How well do first-principles methods describe Y5Al3C4 (P4/mbm)?

Lattice constant a
- calculated, r²SCAN: 10.9 Å
- lab: 10.844 Å (single crystal, single-crystal diffraction)

Lattice constant c
- calculated, r²SCAN: 3.513 Å
- lab: 3.523 Å (single crystal, single-crystal diffraction)